Within PBEsol, CdHgCu2S4 (P3m1) is found to have a density of 5.765 g cm⁻³, an average nearest-neighbor distance of 2.327 Å, a unit cell dimension a of 3.822 Å, a c lattice constant of 12.94 Å and an average distance from the Cu site to its 4 nearest neighbors of 2.275 Å.
PtNi3 (Pmmm) was studied in PBE, where its density equals 12.60 g cm⁻³, its average nearest-neighbor distance equals 2.508 Å, its unit cell dimension a equals 2.641 Å, its unit cell dimension b equals 3.574 Å, its c lattice constant equals 5.182 Å and its average distance from the Pt site to its 12 nearest neighbors equals 2.611 Å.
Within PBEsol, Cd3ZnS4 (P3m1) is found to have a density of 4.744 g cm⁻³, an average nearest-neighbor distance of 2.443 Å, a unit cell dimension a of 4.023 Å, a c lattice constant of 13.26 Å and an average distance from the S site to its 4 nearest neighbors of 2.473 Å.
Within PBE, Sc2PI3 (P4/mmm) is found to have a density of 4.576 g cm⁻³, an average nearest-neighbor distance of 2.834 Å, a unit cell dimension a of 5.621 Å, a c lattice constant of 5.762 Å and an average I-site bond length (first coordination sphere) of 2.846 Å.
Cs5RbCl6 (P2/m) was studied in PBE, where its density equals 3.686 g cm⁻³, its average nearest-neighbor distance equals 3.573 Å, its unit cell dimension a equals 9.315 Å, its unit cell dimension b equals 4.164 Å, its c lattice constant equals 11.79 Å and its lattice angle β of the conventional cell equals 108.4 °.
spinel mercury chromium sulfide (uniaxial strain ε = -2% along [110]) was studied in PBEsol, where its density equals 5.506 g cm⁻³, its average nearest-neighbor distance equals 2.393 Å, its shortest S–neighbor distance in the first coordination shell equals 2.372 Å, its longest center-to-vertex distance in the S coordination polyhedron equals 2.491 Å and its ⟨ε⊥⟩ equals 0.678 %. When unstrained HgCr2S4 (spinel, Fd-3m) is measured, the density is 5.32 g/cm³.
SiSn (Pm-3m) was studied in PBE, where its density equals 5.729 g cm⁻³, its average nearest-neighbor distance equals 3.023 Å, its unit cell dimension a equals 3.491 Å and its smallest separation between any tin atom and another atom equals 3.023 Å.
Within PBE, PbSrZr2O6 (Amm2) is found to have a density of 6.424 g cm⁻³, an average nearest-neighbor distance of 2.142 Å, a unit cell dimension a of 8.348 Å, a unit cell dimension b of 5.901 Å, a c lattice constant of 6.016 Å and an average distance from the Pb site to its 12 nearest neighbors of 3.011 Å.
NdVO3 (Pm-3m) was studied in PBEsol, where its density equals 7.334 g cm⁻³, its average nearest-neighbor distance equals 2.060 Å, its unit cell dimension a equals 3.804 Å and its average distance from the V site to its 6 nearest neighbors equals 1.902 Å. As measured, it has a = 3.89 Å (diffraction). As measured, NdVO3 (perovskite, Pnma) has a density of 6.868 g/cm³ (from unit-cell volume).
Within PBE, Hf3ZrS8 (Immm) is found to have a density of 5.328 g cm⁻³, an average nearest-neighbor distance of 2.514 Å, a unit cell dimension a of 7.409 Å, a unit cell dimension b of 8.617 Å, a c lattice constant of 8.622 Å and an average distance from the S site to its 3 nearest neighbors of 2.547 Å.
Within PBEsol, ZrAuPb2 (P4/nmm) is found to have a density of 12.80 g cm⁻³, an average nearest-neighbor distance of 3.023 Å, a unit cell dimension a of 4.435 Å, a c lattice constant of 9.267 Å and an average distance from the Au site to its 12 nearest neighbors of 3.045 Å.
Within PBEsol, Sc2InBN4 (R-3m) is found to have a density of 5.606 g cm⁻³, an average nearest-neighbor distance of 2.132 Å, a unit cell dimension a of 3.091 Å, a c lattice constant of 29.16 Å and an average distance from the B site to its 6 nearest neighbors of 2.015 Å.
Within PBEsol, B2 AlNi (Pm-3m) is found to have a density of 6.067 g cm⁻³, an average nearest-neighbor distance of 2.479 Å, a unit cell dimension a of 2.862 Å and an average distance from the Al site to its 8 nearest neighbors of 2.479 Å. As measured, it has a density of 5.9 g/cm³ (B2) and a = 2.881 Å (B2).
LaYTi2O6 (Pm) was studied in PBE, where its density equals 5.258 g cm⁻³, its average nearest-neighbor distance equals 2.060 Å, its unit cell dimension a equals 5.988 Å, its unit cell dimension b equals 3.536 Å, its c lattice constant equals 6.299 Å and its lattice angle β of the conventional cell equals 96.60 °.
TaS (Pnma) was studied in PBE, where its density equals 11.12 g cm⁻³, its average nearest-neighbor distance equals 2.513 Å, its unit cell dimension a equals 6.449 Å, its unit cell dimension b equals 3.306 Å, its c lattice constant equals 5.965 Å and its average distance from the Ta site to its 6 nearest neighbors equals 2.560 Å. Experiment gives TaS (phase not stated) a density of 9.2 g/cm³.
Within LDA, Mo3Ag (Pm-3n) is found to have a density of 10.79 g cm⁻³, an average nearest-neighbor distance of 2.552 Å, a unit cell dimension a of 4.957 Å and an average distance from the Ag site to its 12 nearest neighbors of 2.771 Å.
Ba2Hf2P3I3 (P-6m2) was studied in PBEsol, where its density equals 5.998 g cm⁻³, its average nearest-neighbor distance equals 2.882 Å, its unit cell dimension a equals 7.305 Å, its c lattice constant equals 6.622 Å and its average distance from the I site to its 2 nearest neighbors equals 2.952 Å.
ScAl3N4 (P3m1) was studied in PBE, where its density equals 3.259 g cm⁻³, its average nearest-neighbor distance equals 1.927 Å, its unit cell dimension a equals 3.217 Å, its c lattice constant equals 10.34 Å and its average distance from the Sc site to its 4 nearest neighbors equals 2.053 Å.
awaruite (Ni3Fe) (biaxially strained by +2% in the (001) plane) was studied in PBE, where its density equals 8.521 g cm⁻³, its average nearest-neighbor distance equals 2.502 Å, its shortest Ni–neighbor distance in the first coordination shell equals 2.502 Å, its longest center-to-vertex distance in the Ni coordination polyhedron equals 2.556 Å and its lattice strain perpendicular to the (001) planes equals -2.353 %.
Within PBE, zinc-blende silver iodide (biaxially strained by -1.5% in the (001) plane) is found to have a density of 5.395 g cm⁻³, an average nearest-neighbor distance of 2.864 Å, a shortest I–neighbor distance in the first coordination shell of 2.864 Å, a longest center-to-vertex distance in the I coordination polyhedron of 2.864 Å and a lattice strain perpendicular to the (001) planes of 2.320 %. When unstrained AgI (γ, F-43m) is measured, the density is 5.68 g/cm³ (298 K).
ZnCd3Te4 (P-43m) (uniaxial strain ε = -3.6% along [110]) was studied in LDA, where its density equals 6.093 g cm⁻³, its average nearest-neighbor distance equals 2.667 Å, its shortest Zn–neighbor distance in the first coordination shell equals 2.602 Å, its longest center-to-vertex distance in the Zn coordination polyhedron equals 2.619 Å and its ⟨ε⊥⟩ equals 1.185 %.
Within PBE+D3(BJ), InB3N3P (P3m1) is found to have a density of 4.027 g cm⁻³, an average nearest-neighbor distance of 1.817 Å, a unit cell dimension a of 2.685 Å, a c lattice constant of 14.55 Å and an average distance from the In site to its 3 nearest neighbors of 2.252 Å.
ZrSi4C5 (I-4) was studied in PBEsol, where its density equals 3.845 g cm⁻³, its average nearest-neighbor distance equals 1.919 Å, its unit cell dimension a equals 7.080 Å, its c lattice constant equals 4.543 Å and its average distance from the Zr site to its 4 nearest neighbors equals 2.158 Å.
MnCo3PbSn3 (R3) was studied in PBEsol, where its density equals 10.31 g cm⁻³, its average nearest-neighbor distance equals 2.594 Å, its unit cell dimension a equals 7.143 Å, its c lattice constant equals 8.692 Å and its average distance from the Sn site to its 8 nearest neighbors equals 2.749 Å.